Calculated properties

* Hf3SiO8 in Immm, +1.6% uniaxial strain along [010]: PBE volume 11.6 Å³ per atom
* wurtzite ZnS in P63mc: LDA volume 19.0 Å³ per atom; vs experiment: volume 19.81 Å³/atom (diffraction)
* Mn2DySi2 in I4/mmm: PET-OMat-S (machine-learned potential) volume 15.6 Å³ per atom
* Bi3Ba4NaO in I4/mcm, +3% uniaxial strain along [001]: PBEsol volume 36.1 Å³ per atom
* Sn2AlLiP4 in I-4, at 3 GPa: PBE+D3(BJ) volume 21.7 Å³ per atom
* ordered Sn0.25Si0.75C in P3m1: vdW-DF-cx volume 12.0 Å³ per atom
* Ni3Pt3Fe2 in P4mm, -2% biaxial strain in the (001) plane: EAM (force field) volume 12.2 Å³ per atom
* Sn3TiSe8 in C2/m, +1% biaxial strain in the (100) plane: r2SCAN+D3(BJ) volume 25.5 Å³ per atom
* HgCdSTe in P3m1, +1% uniaxial strain along [0001]: PBE+D3(BJ) volume 30.2 Å³ per atom
* wurtzite MgTe, +1.2% biaxial strain in the (0001) plane: PBEsol volume 33.8 Å³ per atom; vs experiment: unstrained MgTe (P63mc): volume 33.00 Å³/atom (diffraction)
* ordered Ta0.2Nb0.8C in P-6m2: PET-OMat-S (machine-learned potential) volume 11.7 Å³ per atom
* Mo2TiWS8 in Pm: PBE+D3(BJ) volume 17.7 Å³ per atom